Q: What does r2SCAN give for the (1 0 0) facet of Mn3GaN in No. 221 (outermost layer MnGa, subsurface Mn2N)?
A: The work function is 4.32 eV.

Q: What does r2SCAN give for the (0001) facet of Sc6IrSb2 in No. 189 (outermost layer Sc3Sb2, subsurface Sc3Ir)?
A: The work function is 3.47 eV.

Task: estimate the r2SCAN result for the (10-10) surface of YbAl2Ge2 in P-3m1 (ending in AlGe over AlGe).
Answer: work function 5.00 eV

Task: estimate the r2SCAN result for the (0001) facet of Zr5CuSn3 in No. 193 (outermost layer Zr (out of Zr2Cu), subsurface Zr3Sn3).
Answer: work function 3.33 eV

Task: estimate the r2SCAN result for the (1 1 0) facet of Hf5Te4 in No. 87 (outermost layer Te, subsurface Hf).
Answer: work function 3.47 eV

Q: What does r2SCAN give for the (111) surface of L12 LaSn3 in Pm-3m (ending in LaSn3 over LaSn3)?
A: The work function is 3.61 eV.

Task: estimate the r2SCAN result for the (0 0 1) facet of HoNi2B2C in No. 139 (outermost layer B, subsurface 2 Ni).
Answer: work function 5.59 eV

Task: estimate the r2SCAN result for the (1 0 0) facet of NiTe2 in No. 205 (outermost layer Te, subsurface Ni).
Answer: work function 4.69 eV
In experiments on NiTe2 (P-3m1), the work function is 4.5 eV (single crystal, (0001) face, 300 K, low-energy cutoff in two-photon photoemission).

Q: What does r2SCAN give for the (1 0 0) facet of TaW8Mo3 in No. 12 (outermost layer WMo, subsurface 2 W)?
A: The work function is 3.91 eV.

Task: estimate the r2SCAN result for the (0 0 1) facet of MgIr4ZnGa2 in No. 123 (outermost layer 2 Ir, subsurface ZnGa).
Answer: work function 4.80 eV

Q: What does r2SCAN give for the (10-11) facet of FeNb3S6 in No. 182 (outermost layer S, subsurface Nb, S, S, Nb, S and Fe)?
A: The work function is 4.51 eV.

Task: estimate the r2SCAN result for the (100) surface of Cr3Pt in Pm-3n (ending in Cr2Pt over Cr).
Answer: work function 4.57 eV

Task: estimate the r2SCAN result for the (10-11) facet of SmCrGe3 in No. 194 (outermost layer 2 Ge, subsurface Cr).
Answer: work function 4.72 eV

Task: estimate the r2SCAN result for the (11-21) facet of YCuIn in No. 189 (outermost layer CuIn, subsurface Y).
Answer: work function 4.07 eV

Task: estimate the r2SCAN result for the (0 0 1) facet of In5S7 in No. 12 (outermost layer S, subsurface In and S).
Answer: work function 5.14 eV

Q: What does r2SCAN give for the (11-20) facet of DyCo(CN)6 in No. 194 (outermost layer 2 C, subsurface 2 N and DyCoC2N2)?
A: The work function is 4.26 eV.

Q: What does r2SCAN give for the (1 0 1) facet of TiAl3 in No. 139 (outermost layer half a plane of Al, subsurface Al, Al, Al and Ti)?
A: The work function is 4.38 eV.

Task: estimate the r2SCAN result for the (0 0 1) facet of Sr2Ag2Sn in No. 15 (outermost layer half a plane of Sn, subsurface Sr).
Answer: work function 3.12 eV

Task: estimate the r2SCAN result for the (0 1 1) facet of SrMg5Ga2 in No. 71 (outermost layer Mg, subsurface Ga).
Answer: work function 3.62 eV

Task: estimate the r2SCAN result for the (0001) facet of HfFeGe in No. 189 (outermost layer Fe3Ge2, subsurface Hf3Ge).
Answer: work function 4.37 eV

Q: What does r2SCAN give for the (1 1 1) facet of Cr3IrN in No. 221 (outermost layer Cr3Ir, subsurface N)?
A: The work function is 4.65 eV.

Q: What does r2SCAN give for the (100) surface of Cr3S4-type FeTi2S4 in C2/m (ending in half a plane of Fe over S)?
A: The work function is 3.96 eV.

Q: What does r2SCAN give for the (1 0 0) facet of A15 Nb3Pt (outermost layer Nb2Pt, subsurface Nb)?
A: The work function is 4.37 eV.

Q: What does r2SCAN give for the (100) surface of B11 TiAu in P4/nmm (ending in half a plane of TiAu over TiAu)?
A: The work function is 3.73 eV.

Task: estimate the r2SCAN result for the (1 0 0) facet of gamma-Ni (outermost layer Ni, subsurface Ni).
Answer: work function 4.96 eV
Experiment gives it a work function of 5.22 eV (fcc, single crystal, (100) face, photoemission).

Task: estimate the r2SCAN result for the (0001) facet of Sc2Ni3Si in No. 194 (outermost layer half a plane of Sc, subsurface Si).
Answer: work function 3.79 eV

Q: What does r2SCAN give for the (0 1 0) facet of Y2FeC4 in No. 72 (outermost layer Y, subsurface C)?
A: The work function is 2.27 eV.

Task: estimate the r2SCAN result for the (10-11) surface of Nb2Be17 in R-3m (ending in half a plane of Be over 2 Be).
Answer: work function 4.70 eV

Q: What does r2SCAN give for the (1 0 1) facet of YRh2B2C in No. 139 (outermost layer half a plane of Y, subsurface Rh)?
A: The work function is 3.23 eV.

Task: estimate the r2SCAN result for the (1 0 0) facet of Ca3Ni4In4 in No. 217 (outermost layer 2 Ni, subsurface 2 In).
Answer: work function 4.13 eV

Q: What does r²SCAN+rVV10 give for the (0 1 0) facet of LaY3As4 in No. 65 (outermost layer LaYAs2, subsurface Y2As2)?
A: The work function is 3.71 eV.

Q: What does r²SCAN+rVV10 give for the (1 3 1) facet of La6As5Se in No. 12 (outermost layer La6As5Se, subsurface La6As5Se)?
A: The work function is 3.15 eV.